tetragonal BaO2 (space group I4/mmm), -2% (110) biaxial strain | HSE06@PBE | calculated VBM–CBM gap 3.9 eV
CdS (space group P6_3/mmc) | GGA-PBEsol | calculated VBM–CBM gap 0.6 eV; vs experimental value: CdS (phase not stated): band gap = 2.4 eV (bulk crystal)
GaSc3N4 (space group P-43m) | GGA-PBE | calculated VBM–CBM gap 2.0 eV
ScAlN2 (space group P4/mmm) | GW (G₀W₀@PBE) | calculated VBM–CBM gap 1.9 eV
AlN, -3% [11-20] uniaxial strain | r²SCAN | calculated VBM–CBM gap 4.9 eV; vs experimental value: unstrained AlN (P63mc): band gap = 6.02 eV (298 K, direct)
Sn2Si3CGe4 (space group Imm2), +2% (001) biaxial strain | r²SCAN | calculated VBM–CBM gap 0.0 eV
ZnO (space group F-43m) | GW (G₀W₀@PBE) | calculated VBM–CBM gap 1.7 eV; vs experimental value: band gap = 3.27 eV (zinc blende)
Ta2S5 (space group I4/mmm) | DFT-LDA | calculated VBM–CBM gap 0.0 eV
Ca2CdZnO4 (space group P4/mmm) | GGA-PBEsol (remark: doubtful: the gap is so narrow that the bands may be crossed or inverted) | calculated VBM–CBM gap 0.0 eV
Ag2MgHgAs2S6 (space group P1) | mBJ | calculated VBM–CBM gap 2.2 eV
ZrNbO4 (space group P4/mmm), +2.4% [001] uniaxial strain | r²SCAN | calculated VBM–CBM gap 0.0 eV
Hg2SnSe4 (space group I-4), -3% biaxial strain in the (001) plane, other dimensions held | GGA-PBE | calculated VBM–CBM gap 0.2 eV
WMoS4 (space group P-6m2), +2.4% uniaxial strain along [0001] | DFT-LDA | calculated VBM–CBM gap 0.9 eV; vs experimental value: unstrained WMoS4 (alloy, P63/mmc): band gap = 1.4 eV (photoluminescence at ambient conditions)
TiHfO4 (space group Cmmm), ε_biax = +1.6% in the (001) plane, all other strains zero | HSE | calculated VBM–CBM gap 3.6 eV; vs experimental value: TiHfO4 (orthorhombic, Pbcn): optical gap = 3.42 eV (film, as deposited, indirect allowed transition, XPS Hf:Ti 0.48:0.52, optical absorption)
HgMnTe2 (space group P-4m2), -0.75% biaxial strain in the (001) plane | DFT-LDA | calculated VBM–CBM gap 0.5 eV
Al2O3 (space group R-3) | GW (G₀W₀@PBEsol) | calculated VBM–CBM gap 8.6 eV; vs experimental value: Al2O3 (α (corundum), R-3c): band gap = 9.0 eV (approximate value)
CsBiF4 (space group R-3m), applied [0001]–[1-100] shear of +2.25% | GGA-PBEsol | calculated VBM–CBM gap 4.5 eV
Cs3RbPt2Cl12 (space group P-4m2), applied [001]–[100] shear of +2.25% | HSE | calculated VBM–CBM gap 3.4 eV
MgSc2ZrO6 (space group P2_1/c) | HSE | calculated VBM–CBM gap 5.5 eV
Ga2AlNP2 (space group Imm2) | GGA-PBEsol | calculated VBM–CBM gap 0.4 eV
SrCaHf2O6 (space group P4/mmm) | GGA-PBE | calculated VBM–CBM gap 3.8 eV
open-framework Si (Si24) | RPBE | calculated VBM–CBM gap 0.6 eV; vs experimental value: band gap = 1.35 eV (Si24, quasi-direct)
Y2InGaSe6 (space group P-6m2), at 6 GPa | SCAN (remark: doubtful: so small a gap may close between the k-points) | calculated VBM–CBM gap 0.0 eV
SrCu2Sb2 (space group P4/nmm), ε_biax = +1% in the (001) plane, all other strains zero | rev-vdW-DF2 | calculated VBM–CBM gap 0.0 eV; vs experimental value: unstrained SrCu2Sb2 (P4/nmm): band gap = 0 eV (a metal, no gap)
β-Si3N4 (space group P63/m), +3.6% uniaxial strain along [1-100], other dimensions held | HSE06@PBE | calculated VBM–CBM gap 5.7 eV; vs experimental value: unstrained Si3N4 (amorphous): band gap = 5.0 eV (298 K)
CdTe | GGA-PBEsol | calculated VBM–CBM gap 0.7 eV; vs experimental value: band gap = 1.44 eV
HfZrN2 (space group R-3m) | WC | calculated VBM–CBM gap 0.0 eV
SnSiO4 (space group C2), -2.4% (010) biaxial strain | HSE06@PBE | calculated VBM–CBM gap 4.2 eV
Al2Sn (space group I4/mmm) | r²SCAN | calculated VBM–CBM gap 0.0 eV
ScBi2GaO6 (space group R-3), -1% (0001) biaxial strain | rev-vdW-DF2 | calculated VBM–CBM gap 2.6 eV
cubic SrTiO3, +1.5% (001) biaxial strain | HSE | calculated VBM–CBM gap 3.2 eV; vs experimental value: unstrained SrTiO3 (Pm-3m): band gap = 3.2 eV (298 K)
RbCSeF3 (space group P21/c) | HSE | calculated VBM–CBM gap 4.9 eV